First-principles data

[r²SCAN-L] tetragonal NbRh2Al3 in No. 123: mean atomic volume = 14.4 Å3/atom
[r2SCAN] cubic Ba2AlVO6 in No. 225: formation enthalpy = -3.06 eV per atom
[HSE06] rhombohedral ScV3O6 in No. 146 (remark: doubtful): calculated band-gap energy = 1.75 eV
[r2SCAN] rock-salt barium telluride, pressurized to 2 GPa: conduction-band effective mass = 0.36 m0
[PBEsol+D3(BJ)] rhombohedral Mg3CdGe8 in No. 166 (remark: doubtful: it includes the strain energy of another functional's geometry): E_mix (ref. MgGe2 and CdGe2, both R-3m) = 5.203 meV per atom
[MACE-MPA-0 (machine-learned potential)] rhombohedral In2Ga3N3As2 in No. 160: elastic stiffness coefficient c44 = 20.97 GPa, VRH Poisson's ratio = 0.372, estimated Vickers hardness (empirical correlation) = 3.250 GPa, isotropic aggregate VP = 4.230 km s⁻¹, S-wave velocity of the polycrystalline material = 1.912 km s⁻¹, elastic Debye temperature θD = 245.9 K
[PET-OMat-S (machine-learned potential)] AuSbSe2 in R-3m: isotropic shear modulus μ (Hill approximation) = 5.18 GPa, VRH Young's modulus = 14.86 GPa, elastic stiffness coefficient c11 = 37.83 GPa, elastic stiffness coefficient c12 = 25.72 GPa, elastic stiffness coefficient c13 = 43.38 GPa, elastic stiffness coefficient c33 = 118.1 GPa
[G0W0+BSE] CsNa2CuS2 in I4/mmm: binding energy Eb of the lowest-energy direct exciton = 0.695 eV, index of refraction at 589 nm (excitons included) = 2.068
[DD-PBE0] trigonal Mg2HgZnSe4 in No. 156: calculated band-gap energy = 1.64 eV
[RS-DDH] monoclinic Tl3In2Cl2Br3 in No. 8, (001) plane strained biaxially by +2.4%, remaining dimensions unchanged: calculated minimum vertical band gap = 3.385 eV
[BEEF-vdW] monoclinic VB3 in No. 12: mean atomic volume = 7.8 Å3/atom
[HSE06+D3] triclinic C2INO in No. 2, pressurized to 2 GPa: maximum distance from C to its first-shell neighbors = 1.196 Å, dilatation ΔV/V = -18.95 %
[PBEsol] orthorhombic LiZr3 in No. 63: density of states within about 0.2 eV of the Fermi energy = 1.064 states/eV per atom, isotropic shear modulus μ (Hill approximation) = 23.01 GPa, VRH Young's modulus = 62.12 GPa, VRH Poisson's ratio = 0.350, isotropic aggregate VP = 4.233 km s⁻¹, S-wave velocity of the polycrystalline material = 2.035 km s⁻¹
[LDA] stannite CCdTS in No. 121, pressurized to 3 GPa: frequency of the lowest Γ-point optical mode (negative values denote imaginary frequencies) = 56.26 cm^-1
[HSE06+D3(BJ)] monoclinic Sc4O4I3Br in No. 8: calculated minimum vertical band gap = 3.392 eV
[PET-OMAD-S+D3(BJ) (machine-learned potential)] rock-salt sodium bromide, +2% strain applied along the [110] axis: energy difference ΔE with respect to the unstrained lattice = 0.880 meV per atom, uniaxial stress (tension positive) = 0.574 GPa
[PBEsol] rhombohedral Ag2GeTeO6 in No. 146: mean atomic volume = 12.8 Å3/atom
[PET-MAD-S 1.6 (machine-learned potential)] tetragonal Cd4SSeTe2 in No. 111: elastic stiffness coefficient c44 = 17.84 GPa, VRH Poisson's ratio = 0.368, isotropic aggregate VP = 3.346 km s⁻¹, S-wave velocity of the polycrystalline material = 1.528 km s⁻¹, elastic Debye temperature θD = 163.2 K
[HSE06+D3(BJ)] trigonal Hf2PtS6 in No. 164: calculated band-gap energy = 1.15 eV
[rVV10] orthorhombic HRhS2 in No. 31, (010)-plane biaxial strain: +1%: frequency of the lowest Γ-point optical mode (negative values denote imaginary frequencies) = 94.74 cm^-1
[Stillinger-Weber (force field)] orthorhombic CdHg2ZnTe4 in No. 38: isotropic shear modulus μ (Hill approximation) = 17.37 GPa, VRH Young's modulus = 46.20 GPa, Γ-point frequency of the computational cell's topmost phonon branch = 253.2 cm^-1, E_mix (ref. Cd3ZnTe4 and Hg3ZnTe4, both Amm2) = -0.030 meV per atom, VRH Poisson's ratio = 0.330, isotropic aggregate VP = 3.128 km s⁻¹
[r²SCAN-L] tetragonal Ac4Se3SBr4 in No. 121 (remark: doubtful: it includes the strain energy of another functional's geometry): formation enthalpy = -2.35 eV per atom
[PET-MAD-S 1.6 (machine-learned potential)] MgCdO2 in R-3m: mean atomic volume = 11.2 Å3/atom
[PBEsol] hexagonal Ti4CuGaN2 in No. 187 (remark: doubtful: two programs disagree under PBEsol): isotropic shear modulus μ (Hill approximation) = 66.85 GPa, VRH Young's modulus = 177.3 GPa, VRH Poisson's ratio = 0.326, isotropic aggregate VP = 6.627 km s⁻¹, S-wave velocity of the polycrystalline material = 3.366 km s⁻¹, elastic Debye temperature θD = 485.1 K
[HSE06] tetragonal Ta3WMo2 in No. 123: frequency of the lowest Γ-point optical mode (negative values denote imaginary frequencies) = 54.38 cm^-1
[PBEsol] Ti2CAs in R-3m: bulk resistivity at room temperature = 66.2 μΩ·cm
[PET-OMat-S (machine-learned potential)] Mo2N in P-31m: mean atomic volume = 12.3 Å3/atom; vs observed: Mo2N (I41/amd): volume = 11.76 Å³/atom (diffraction)
[PBEsol] tetragonal AgCuAl2Se4 in No. 121: elastic stiffness coefficient c13 = 57.84 GPa, elastic stiffness coefficient c33 = 87.33 GPa, elastic stiffness coefficient c44 = 28.74 GPa, VRH Poisson's ratio = 0.353, isotropic aggregate VP = 4.439 km s⁻¹, S-wave velocity of the polycrystalline material = 2.114 km s⁻¹
[LDA] cubic TiAuAl in No. 216: isotropic shear modulus μ (Hill approximation) = 61.63 GPa, VRH Young's modulus = 161.2 GPa, elastic stiffness coefficient c11 = 198.9 GPa, elastic stiffness coefficient c12 = 110.3 GPa, elastic stiffness coefficient c44 = 76.89 GPa
[r2SCAN] cubic Au2S (aurous sulfide) in No. 224, +1.6% strain applied along the [111] axis: mean atomic volume = 24.5 Å3/atom; vs observed: unstrained Au2S (Pn-3m): volume = 21.09 Å³/atom (diffraction)
[MACE-MPA-0 (machine-learned potential)] Ga2AlP3 in P3m1: frequency of the lowest Γ-point optical mode (negative values denote imaginary frequencies) = 50.48 cm^-1
[r2SCAN] trigonal Au2In2Sb in No. 164 (remark: doubtful): density of states within about 0.2 eV of the Fermi energy = 0.362 states/eV per atom